Sc2SbS [P-6m2] | r2SCAN meta-GGA | phonon resistivity ρ_ph perpendicular to c at room temperature: 30.58 μΩ-cm | phonon-limited resistivity along the c axis at room temperature: 38.42 μΩ-cm | electron-phonon coupling strength λ: 0.254 | electron mean free path at room temperature: 6.574 nm
tetragonal Ga3RhSr [I4mm, #107] | r2SCAN meta-GGA | phonon resistivity ρ_ph perpendicular to c at room temperature: 24.36 μΩ-cm | phonon-limited resistivity along the c axis at room temperature: 38.57 μΩ-cm | electron-phonon coupling strength λ: 0.714 | electron mean free path at room temperature: 4.825 nm
Ti2PtPdCu2Al2 [P-4m2] | r2SCAN meta-GGA | phonon resistivity ρ_ph perpendicular to c at room temperature: 75.49 μΩ-cm | phonon-limited resistivity along the c axis at room temperature: 86.11 μΩ-cm | electron-phonon coupling strength λ: 0.426 | electron mean free path at room temperature: 3.159 nm
tetragonal Ag2ScY3 [P4/mmm, #123], using the LaY3Ag2 cell parameters | r2SCAN meta-GGA | phonon resistivity ρ_ph perpendicular to c at room temperature: 46.01 μΩ-cm | phonon-limited resistivity along the c axis at room temperature: 152.3 μΩ-cm | electron-phonon coupling strength λ: 0.541 | electron mean free path at room temperature: 2.714 nm
Ti2AlC MAX phase [P63/mmc] | DFT (PBEsol) | phonon resistivity ρ_ph perpendicular to c at room temperature: 8.360 μΩ-cm | phonon-limited resistivity along the c axis at room temperature: 34.09 μΩ-cm | electron-phonon coupling strength λ: 0.151 | electron mean free path at room temperature: 15.95 nm [experimental value: resistivity 22.7 μΩ cm (ceramic), resistivity 40 μΩ cm (ceramic)]
tetragonal Ag2AlZn5 [I4/mmm, #139] | r2SCAN meta-GGA | phonon resistivity ρ_ph perpendicular to c at room temperature: 8.088 μΩ-cm | phonon-limited resistivity along the c axis at room temperature: 8.426 μΩ-cm | electron-phonon coupling strength λ: 0.499 | electron mean free path at room temperature: 11.46 nm
hexagonal AgMg3Si2Y3 [P-62m, #189] | r2SCAN meta-GGA (remark: doubtful) | phonon resistivity ρ_ph perpendicular to c at room temperature: 144.5 μΩ-cm | phonon-limited resistivity along the c axis at room temperature: 26.73 μΩ-cm | electron-phonon coupling strength λ: 0.180 | electron mean free path at room temperature: 10.59 nm
tetragonal AuBaCd2Zn [I4mm, #107], using the BaMg2AuZn cell parameters | DFT (PBEsol) | phonon resistivity ρ_ph perpendicular to c at room temperature: 24.02 μΩ-cm | phonon-limited resistivity along the c axis at room temperature: 28.16 μΩ-cm | electron-phonon coupling strength λ: 0.594 | electron mean free path at room temperature: 5.591 nm
rhombohedral NiPdSi4 [R-3m, #166] | r2SCAN meta-GGA | phonon resistivity ρ_ph perpendicular to c at room temperature: 19.61 μΩ-cm | phonon-limited resistivity along the c axis at room temperature: 22.69 μΩ-cm | electron-phonon coupling strength λ: 0.524 | electron mean free path at room temperature: 7.069 nm
VNbRh6 [P4/mmm] | r2SCAN meta-GGA | phonon resistivity ρ_ph perpendicular to c at room temperature: 10.52 μΩ-cm | phonon-limited resistivity along the c axis at room temperature: 10.20 μΩ-cm | electron-phonon coupling strength λ: 0.282 | electron mean free path at room temperature: 10.75 nm
tetragonal AgCa2Y [P4mm, #99], using the Ca2MgY cell parameters | DFT (PBEsol) | phonon resistivity ρ_ph perpendicular to c at room temperature: 60.24 μΩ-cm | phonon-limited resistivity along the c axis at room temperature: 43.67 μΩ-cm | electron mean free path at room temperature: 4.476 nm
hexagonal AsAuC2Ti4 [P-6m2, #187], using the Ti4AuAsN2 cell parameters | DFT (PBEsol) | phonon resistivity ρ_ph perpendicular to c at room temperature: 53.92 μΩ-cm | phonon-limited resistivity along the c axis at room temperature: 65.06 μΩ-cm | electron-phonon coupling strength λ: 0.754 | electron mean free path at room temperature: 3.067 nm
BaAgZn2 [R3m] | r2SCAN meta-GGA | phonon resistivity ρ_ph perpendicular to c at room temperature: 24.15 μΩ-cm | phonon-limited resistivity along the c axis at room temperature: 131.2 μΩ-cm | electron-phonon coupling strength λ: 0.709 | electron mean free path at room temperature: 4.794 nm
hexagonal Al2Cu4HfSr [P-6m2, #187] | r2SCAN meta-GGA | phonon resistivity ρ_ph perpendicular to c at room temperature: 18.99 μΩ-cm | phonon-limited resistivity along the c axis at room temperature: 105.5 μΩ-cm | electron-phonon coupling strength λ: 0.323 | electron mean free path at room temperature: 7.091 nm
hexagonal AlAsC2Ta4 [P-6m2, #187] | r2SCAN meta-GGA | phonon resistivity ρ_ph perpendicular to c at room temperature: 15.56 μΩ-cm | phonon-limited resistivity along the c axis at room temperature: 87.76 μΩ-cm | electron-phonon coupling strength λ: 0.415 | electron mean free path at room temperature: 7.513 nm
BaAu2P4 [I4/mmm] | r2SCAN meta-GGA | phonon resistivity ρ_ph perpendicular to c at room temperature: 205.1 μΩ-cm | phonon-limited resistivity along the c axis at room temperature: 78.95 μΩ-cm | electron-phonon coupling strength λ: 1.029 | electron mean free path at room temperature: 3.909 nm
tetragonal Ir3Ru [P4/mmm, #123] | r2SCAN meta-GGA | phonon resistivity ρ_ph perpendicular to c at room temperature: 6.119 μΩ-cm | phonon-limited resistivity along the c axis at room temperature: 6.761 μΩ-cm | electron-phonon coupling strength λ: 0.489 | electron mean free path at room temperature: 7.076 nm
rhombohedral GeLaSeY [R3m, #160] | DFT (PBEsol) (remark: doubtful) | phonon resistivity ρ_ph perpendicular to c at room temperature: 48.14 μΩ-cm | phonon-limited resistivity along the c axis at room temperature: 67.31 μΩ-cm | electron-phonon coupling strength λ: 0.161 | electron mean free path at room temperature: 10.63 nm
rhombohedral AgBaCuSi [R3m, #160] | r2SCAN meta-GGA | phonon resistivity ρ_ph perpendicular to c at room temperature: 19.80 μΩ-cm | phonon-limited resistivity along the c axis at room temperature: 64.00 μΩ-cm | electron-phonon coupling strength λ: 0.439 | electron mean free path at room temperature: 7.497 nm
trigonal Cu2Ni [P-3m1, #164] | r2SCAN meta-GGA | phonon resistivity ρ_ph perpendicular to c at room temperature: 3.104 μΩ-cm | phonon-limited resistivity along the c axis at room temperature: 3.038 μΩ-cm | electron-phonon coupling strength λ: 0.115 | electron mean free path at room temperature: 28.04 nm
rhombohedral AuBa [R-3m, #166] | DFT (PBEsol) | phonon resistivity ρ_ph perpendicular to c at room temperature: 36.02 μΩ-cm | phonon-limited resistivity along the c axis at room temperature: 33.89 μΩ-cm | electron-phonon coupling strength λ: 0.201 | electron mean free path at room temperature: 10.34 nm
hexagonal OSc3 [P6_322, #182] | r2SCAN meta-GGA | phonon resistivity ρ_ph perpendicular to c at room temperature: 243.2 μΩ-cm | phonon-limited resistivity along the c axis at room temperature: 49.63 μΩ-cm | electron-phonon coupling strength λ: 0.558 | electron mean free path at room temperature: 1.650 nm
tetragonal AlNbNi2 [P4/mmm, #123], using the NbPd2Al cell parameters | r2SCAN meta-GGA | phonon resistivity ρ_ph perpendicular to c at room temperature: 22.89 μΩ-cm | phonon-limited resistivity along the c axis at room temperature: 35.61 μΩ-cm | electron-phonon coupling strength λ: 0.580 | electron mean free path at room temperature: 4.124 nm [experimental value: unstrained AlNbNi2 (Fm-3m): electron–phonon coupling constant 0.52 (by McMillan's formula, McMillan formula)]
tetragonal AgTaTiW [P4mm, #99], using the TiTaWRu cell parameters | r2SCAN meta-GGA | phonon resistivity ρ_ph perpendicular to c at room temperature: 36.84 μΩ-cm | phonon-limited resistivity along the c axis at room temperature: 26.52 μΩ-cm | electron-phonon coupling strength λ: 0.798 | electron mean free path at room temperature: 3.071 nm
hexagonal NiPTa [P-6m2, #187] | DFT (PBEsol) (remark: doubtful) | phonon resistivity ρ_ph perpendicular to c at room temperature: 51.66 μΩ-cm | phonon-limited resistivity along the c axis at room temperature: 50.42 μΩ-cm | electron-phonon coupling strength λ: 0.183 | electron mean free path at room temperature: 14.38 nm
hexagonal Mo3N5Nb2 [P-6m2, #187], using the W2Mo3N5 cell parameters | r2SCAN meta-GGA | phonon resistivity ρ_ph perpendicular to c at room temperature: 57.90 μΩ-cm | phonon-limited resistivity along the c axis at room temperature: 106.3 μΩ-cm | electron-phonon coupling strength λ: 1.377 | electron mean free path at room temperature: 2.221 nm
tetragonal Cu6IrRh [P4/mmm, #123] | r2SCAN meta-GGA | phonon resistivity ρ_ph perpendicular to c at room temperature: 11.90 μΩ-cm | phonon-limited resistivity along the c axis at room temperature: 12.34 μΩ-cm | electron-phonon coupling strength λ: 0.243 | electron mean free path at room temperature: 8.344 nm
tetragonal Pd2PtSc [P4/mmm, #123] | r2SCAN meta-GGA | phonon resistivity ρ_ph perpendicular to c at room temperature: 13.20 μΩ-cm | phonon-limited resistivity along the c axis at room temperature: 9.279 μΩ-cm | electron-phonon coupling strength λ: 0.249 | electron mean free path at room temperature: 13.10 nm
hexagonal NiScZn4 [P-6m2, #187], using the YNiZn4 cell parameters | r2SCAN meta-GGA | phonon resistivity ρ_ph perpendicular to c at room temperature: 62.00 μΩ-cm | phonon-limited resistivity along the c axis at room temperature: 35.00 μΩ-cm | electron-phonon coupling strength λ: 0.949 | electron mean free path at room temperature: 3.118 nm
trigonal NTaTi [P-3m1, #164] | r2SCAN meta-GGA | phonon resistivity ρ_ph perpendicular to c at room temperature: 27.18 μΩ-cm | phonon-limited resistivity along the c axis at room temperature: 19.41 μΩ-cm | electron-phonon coupling strength λ: 0.350 | electron mean free path at room temperature: 8.115 nm
tetragonal lutetium nickel borocarbide [I4/mmm, #139] | DFT (PBEsol) | phonon resistivity ρ_ph perpendicular to c at room temperature: 38.51 μΩ-cm | phonon-limited resistivity along the c axis at room temperature: 40.40 μΩ-cm | electron-phonon coupling strength λ: 0.908 | electron mean free path at room temperature: 3.237 nm [experimental value: resistivity 46.8 μΩ cm (single crystal, in the basal plane, 295 K, in-plane resistivity), resistivity 36 μΩ cm (single crystal, 300 K, dc transport), electron–phonon coupling constant 1.14 (single crystal, by McMillan's formula, from Tc and the Debye temperature)]
trigonal BaSr [P-3m1, #164] | DFT (PBEsol) (remark: doubtful) | phonon resistivity ρ_ph perpendicular to c at room temperature: 100.1 μΩ-cm | phonon-limited resistivity along the c axis at room temperature: 147.3 μΩ-cm | electron-phonon coupling strength λ: 0.639 | electron mean free path at room temperature: 3.779 nm